Compound  Symmetry  Case  Theory  Remark  Result  observed
Co4ZrTaSi4  Cmmm  +1.6% biaxial strain in the (001) plane  PET-MAD-S 1.6 (machine-learned potential)  -  energy relative to the unstrained cell 8.453 meV/atom; mean in-plane stress, positive in tension 6.392 GPa  -
BaTaNbO$_{6}$  Cm  uniaxial strain ε = -0.75% along [001]  GGA-PBEsol  -  energy relative to the unstrained cell 0.344 meV/atom; uniaxial stress, positive in tension -0.961 GPa  -
Al6P2AsSb3  P3m1  +3% biaxial strain in the (11-20) plane  optB88-vdW  -  volume 26.8 Å³ per atom  -
CuAgB$_{2}$S$_{4}$  I$\bar{4}$  -  TASK  -  electron effective mass 0.50 electron masses  -
GdCuO$_{2}$  P6$_{3}$/mmc  -  MACE-MPA-0 (machine-learned potential)  -  elastic constant C44 17.55 GPa; Poisson's ratio (Hill average) 0.365  -
ScPt2In  Cmcm  -  GGA-PBEsol  -  volume 17.1 Å³ per atom  -
Hf2TaW2N5  P3m1  on the lattice of Ti2TaW2N5  GGA-PBEsol  -  density of states within about 0.2 eV of the Fermi level 0.242 states/eV per atom  -
tetradymite-type Sb$_{2}$SeTe$_{2}$  -  P = 3 GPa  PBEsol+D3(BJ)-ATM  without LO-TO splitting  highest zone-center phonon 188 cm⁻¹  Sb2SeTe2 (rhombohedral tetradymite-type, R-3m) at ambient pressure: highest zone-centre phonon 168 cm⁻¹ (300 K, polarised micro-Raman)